Computed values

ZnAlPSe [Pca2$_1$] by r2SCAN+rVV10 => computed electronic band gap 2.65 eV
LiCdBO3 [P-1] by r2SCANh => computed electronic band gap 4.01 eV
Mg$_2$PbSiP$_4$ [I-4] by DD-r2SCANH with spin-orbit coupling => computed electronic band gap 1.58 eV
ZnSnSbAs [Cc] by HSE06 hybrid DFT => computed electronic band gap 0.52 eV
barium strontium oxide BaSr$_2$O$_3$ [P-3m1] by DD-r2SCANH with spin-orbit coupling => computed electronic band gap 5.28 eV
BaSiO3 [P212121] by HSE06 hybrid DFT => computed electronic band gap 6.38 eV
Ag2In2SeS3 [C2] by HSE06 hybrid DFT => computed electronic band gap 1.34 eV
silver cadmium aluminum selenide AgCd$_2$AlSe$_4$ [I-42m] by r2SCAN+rVV10 => computed electronic band gap 1.29 eV
Sc$_5$Ge$_2$Te$_2$ [Cmce] by r2SCAN+rVV10 => computed electronic band gap 0.00 eV
Ho$_2$CCl$_2$ [P-3m1] by HSE06 hybrid DFT (remark: 4f levels left out) => computed electronic band gap 1.57 eV
CuNb2Te4 [P21/m] by r2SCAN+rVV10 => computed electronic band gap 0.00 eV
LuCuAsO [P4/nmm] by HSE06 hybrid DFT => computed electronic band gap 0.00 eV
barium terbium antimonide BaTbSb [I4/mmm] by r2SCAN meta-GGA (remark: 4f levels left out) => computed electronic band gap 0.00 eV
TiCu$_3$Al$_2$ intermetallic [P6$_3$/mmc] by r2SCAN meta-GGA => computed electronic band gap 0.00 eV
Ag2HgGeTeS3 [Cm] by HSE06 hybrid DFT => computed electronic band gap 0.79 eV
AgGe$_2$Te$_3$ [C2/m] by HSE06 hybrid DFT => computed electronic band gap 0.00 eV
AgAlTe2 [I-42d] by an optimally tuned hybrid with spin-orbit coupling => computed electronic band gap 2.34 eV; vs measured: band gap = 2.2 eV (chalcopyrite)
copper selenide Cu$_2$Se$_3$ [Fdd2] by HSE06 hybrid DFT => computed electronic band gap 0.00 eV
samarium palladium oxide Sm$_4$PdO$_7$ [P-1] by HSE06 hybrid DFT (remark: 4f levels left out) => computed electronic band gap 2.79 eV
cubic lutetium pyrogermanate by HSE06 hybrid DFT => computed electronic band gap 5.29 eV
Sc$_2$GeSe [P4/mmm] by r2SCAN+rVV10 => computed electronic band gap 0.00 eV
triclinic magnesium pyroborate by HSE06 hybrid DFT => computed electronic band gap 7.14 eV
tricalcium uranate (Ca$_3$UO$_6$) [P2$_1$/c] by r2SCAN meta-GGA => computed electronic band gap 2.40 eV
lithium antimonate (LiSbO$_3$) [R3c] by HSE06 hybrid DFT => computed electronic band gap 3.88 eV
Sm2ScTaO7 [Imma] by HSE06 hybrid DFT (remark: 4f levels left out) => computed electronic band gap 4.92 eV
Y$_2$O$_2$(O$_2$) [P-3m1] by r2SCANh => computed electronic band gap 4.44 eV
NaC10NF14 [P-1] by r2SCAN meta-GGA => computed electronic band gap 3.36 eV
Ba2YTaO6 [Fm-3m] by G0W0 with spin-orbit coupling => computed electronic band gap 5.45 eV; vs measured: band gap = 4.6 eV (powder, diffuse reflectance)
barium thorium telluride Ba$_3$ThTe$_7$ [Imm2] by r2SCAN+rVV10 => computed electronic band gap 0.40 eV
cadmium indium tin phosphide CdIn$_2$SnP$_4$ [I-42m] by HSE06 hybrid DFT => computed electronic band gap 1.30 eV
YHfRh intermetallic [P4/nmm] by r2SCAN+rVV10 => computed electronic band gap 0.00 eV
Al$_4$Sb$_3$As [P-43m] by G0W0 with spin-orbit coupling => computed electronic band gap 1.52 eV